Mg3Ti9O20 in Cm by r2SCAN meta-GGA → volume per atom 11.4 Å³ per atom
Al2VO5 in C2/c by r2SCAN meta-GGA → volume per atom 9.2 Å³ per atom
ZnGeTeO6 in P312 by r²SCAN+rVV10 → volume per atom 10.7 Å³ per atom
LiSr7Al16Si16O64 in P1 by DFT (PBEsol) → volume per atom 13.6 Å³ per atom
SrCuZnAs2 in P3m1, no spin by r²SCAN+rVV10 → volume per atom 21.1 Å³ per atom
Ti5Ga3O in P63/mcm by r2SCAN meta-GGA → volume per atom 14.4 Å³ per atom
CsGd2Ag3Te5 in Cmcm by r2SCAN meta-GGA → volume per atom 32.0 Å³ per atom; vs experimental value: volume 31.20 Å³/atom (293 K, diffraction)
KBa7W8O32 in I-4 by r2SCAN meta-GGA → volume per atom 16.8 Å³ per atom
CdZn3S4 in I-42m by HSE06 hybrid DFT → volume per atom 21.2 Å³ per atom
Li2ZnGeTe4 in I-4 by HSE06+D3 → volume per atom 27.8 Å³ per atom
BiAsSe in Pnma by r²SCAN+rVV10 → volume per atom 26.4 Å³ per atom
In31RuTe16Se32 in Cm by r²SCAN+rVV10 → volume per atom 33.5 Å³ per atom
CoSbTe in P213 by r²SCAN+rVV10 → volume per atom 20.1 Å³ per atom
hollandite-type manganese(IV) oxide by r²SCAN+U+rVV10 → volume per atom 11.2 Å³ per atom; vs experimental value: volume 11.43 Å³/atom (diffraction)
Sr2CuFeO6 in P4/mmm by r2SCAN meta-GGA → volume per atom 11.1 Å³ per atom
CuTe8S7O32 in P1 by r2SCAN meta-GGA → volume per atom 15.7 Å³ per atom
Ca2LaAgF8 in I4/mmm by r2SCAN meta-GGA → volume per atom 14.6 Å³ per atom
Sm3AuO6 in P-1 by r2SCAN meta-GGA → volume per atom 14.4 Å³ per atom; vs experimental value: volume 14.46 Å³/atom (diffraction)
Al2CS in P-4m2 by r²SCAN+rVV10 → volume per atom 15.1 Å³ per atom
SnGeO4 in Cmmm by r2SCAN meta-GGA → volume per atom 10.7 Å³ per atom
Sr2RhCu in R3m by r2SCAN meta-GGA → volume per atom 31.2 Å³ per atom
pseudobrookite Ga2TiO5 by r2SCAN meta-GGA → volume per atom 11.1 Å³ per atom
ZnTe (zinc telluride) by r²SCAN+rVV10 → volume per atom 28.2 Å³ per atom; vs experimental value: volume 28.22 Å³/atom (diffraction)
Ni3Pt4Ga in I4/mmm by DFT-LDA → volume per atom 12.8 Å³ per atom